Computed values

Within MACE-MPA-0 (machine-learned potential), rhombohedral GeTe is found to have an average volume per atom of 29 Å³/atom. Experiment gives GeTe (Fm-3m) a volume of 27.27 Å³/atom (diffraction). NaNCO in R3m, #160 ((0001) in-plane biaxial strain of +0.5%) was studied in PET-MAD-S 1.6 (machine-learned potential), where its average volume per atom equals 14 Å³/atom. Measurements on unstrained NaNCO (R3m) find a volume of 13.93 Å³/atom (diffraction). hcp Re in P63/mmc, #194 ((0001) in-plane biaxial strain of +1.2%) was studied in PBE, where its average volume per atom equals 15 Å³/atom. Experiment gives unstrained Re (P63/mmc) a volume of 14.71 Å³/atom (diffraction). Within PBE+D3(BJ), ZrNCl in R-3m, #166 (P = 3 GPa) is found to have an average volume per atom of 16 Å³/atom. When ZrNCl (R-3m) at ambient pressure is measured, the volume is 17.29 Å³/atom (diffraction). Ga in Cmce was studied in PBE, where its average volume per atom equals 21 Å³/atom. Measurements on it find a volume of 19.47 Å³/atom (diffraction). Within PBEsol, LaIrSi3 in I4mm (-1% biaxial strain in the (001) plane) is found to have an average volume per atom of 18 Å³/atom. As measured, unstrained LaIrSi3 (I4mm) has a volume of 17.99 Å³/atom (diffraction). Pb3SiO8 in Immm was studied in PET-OMAD-S (machine-learned potential), where its average volume per atom equals 13 Å³/atom. wurtzite AlN in P63mc, #186 (uniaxial strain ε = +1.2% along [1-100]) was studied in PBEsol, where its average volume per atom equals 11 Å³/atom. In experiments on unstrained AlN (P63mc), the volume is 10.43 Å³/atom (diffraction).